DFT results

monoclinic NbVAu10 (space group #12); AM05 (remark: not the ground state; doubtful: the run may have ended in a false, metastable or unconverged electronic or spin state); density of states within about 0.4 eV of the Fermi level: 0.802 states/eV per atom; spin polarisation near the Fermi level: 21.33 %
triclinic In2Ga2SnO8 (space group #2); GW (G0W0@r2SCAN); calculated widest gap near the Fermi level: 3.317 eV; calculated gap between filled and empty levels: 3.317 eV
monoclinic GeSiCSn (space group #8), In_Ge center (site 1 of 3), 1-in-6 replacement; mBEEF; density of states within about 0.4 eV of the Fermi level: 0.108 states/eV per atom
ordered Hg0.5Zn0.5Se, thin film exposing the (100) face, thickness ≈ 11 Å, indexed as {10-10} in the underlying hexagonal cell, Te substituted for the outermost Se; PBEsol+D3(BJ); electron affinity: 4.13 eV
α-tungsten diphosphide(010), 9.4 Å thin film; HSE; calculated band gap: 0.00 eV; vs experimental value: bulk WP2 (Cmc21): band gap = 0 eV (a metal, no gap)
tetragonal TiZn (space group #123), Ta_Ti center, 1-in-16 replacement; rVV10 (remark: doubtful: it includes the strain energy of another functional's geometry); substitution energy: 0.43 eV
CoI2O6 (space group P21); HSE; net moment: 0.33 μB/atom
monoclinic BeTlCl3(110) (space group #12), 13.5 Å thin film; HSEsol; calculated smallest direct gap: 5.401 eV
rhombohedral Ag4Al3 (space group #146), v_Al⁰ center, 28-atom supercell, Ag-rich conditions; r2SCAN+SOC (remark: doubtful: it includes the strain energy of another functional's geometry); defect formation energy: 0.26 eV
triclinic CsSnSe3(100) (space group #2), 5.9 Å thin film; HSE; calculated smallest direct gap: 2.475 eV
orthorhombic La6AgAu3 (space group #38); BEEF-vdW; volume: 29.9 Å³/atom
trigonal BaIrGeO6(11-20) (space group #149), 7.7 Å thin film; HSE (remark: not the ground state; doubtful: it includes the strain energy of another functional's geometry); surface energy: 0.63 J/m2
orthorhombic Sc3Ni4Ge2Si2 (space group #71), Cu_Ni center, Cu doping level: 25%; HSE; density of states within about 0.4 eV of the Fermi level: 0.343 states/eV per atom
hexagonal MgLa3AlS7 (space group #173), Sb_S center (site 3 of 3), 1-in-14 replacement; r2SCAN+D3(BJ); net spin moment of the cell: 1 μB; largest spin moment on one atom: 0.320 μB
monoclinic NaAuSe2(100) (space group #14), 13.6 Å thin film; HSE; electron affinity: 4.13 eV
tetragonal YCo4Sn2Ge4 (space group #121); DFT-LDA; density of states within about 0.4 eV of the Fermi level: 0.514 states/eV per atom
orthorhombic Ba2Se3(010) (space group #36), 8.8 Å thin film; HSE (remark: doubtful: it includes the strain energy of another functional's geometry); surface energy: 0.26 J/m2
hexagonal Pt5Ni(10-10) (space group #189), 12.2 Å thin film; r²SCAN (remark: doubtful); work function: 5.24 eV
HfZr2PtTe8 (space group P3m1), Sb substituting for Te (site 3 of 8), 1 in 32; GAM (remark: doubtful: it includes the strain energy of another functional's geometry); substitution energy: 1.14 eV
monoclinic cupric sulfate (space group #11), isolated sheet, 3-layer; r2SCAN+D3(BJ) (remark: not the ground state); ionization energy: 7.72 eV
cubic Pd3Sb2S2 (space group #199), v_Sb⁰ center, supercell size: 28 atoms, reference: pure elements; WC (remark: doubtful: it includes the strain energy of another functional's geometry); defect formation energy: 1.10 eV
triclinic NaCuZr2F11 (space group #2), Na_Zr⁰ center, 30-atom host supercell; GGA-PBEsol; net spin moment of the cell: 1 μB; largest spin moment on one atom: 0.471 μB
hexagonal Mg3RhPt2In3 (space group #189); PET-OMat-S (machine-learned potential); energy of formation: -0.52 eV/atom
Y5P4Sb (space group R-3m), (11-20) surface, 4.0 Å film; rev-vdW-DF2; electron affinity: 3.62 eV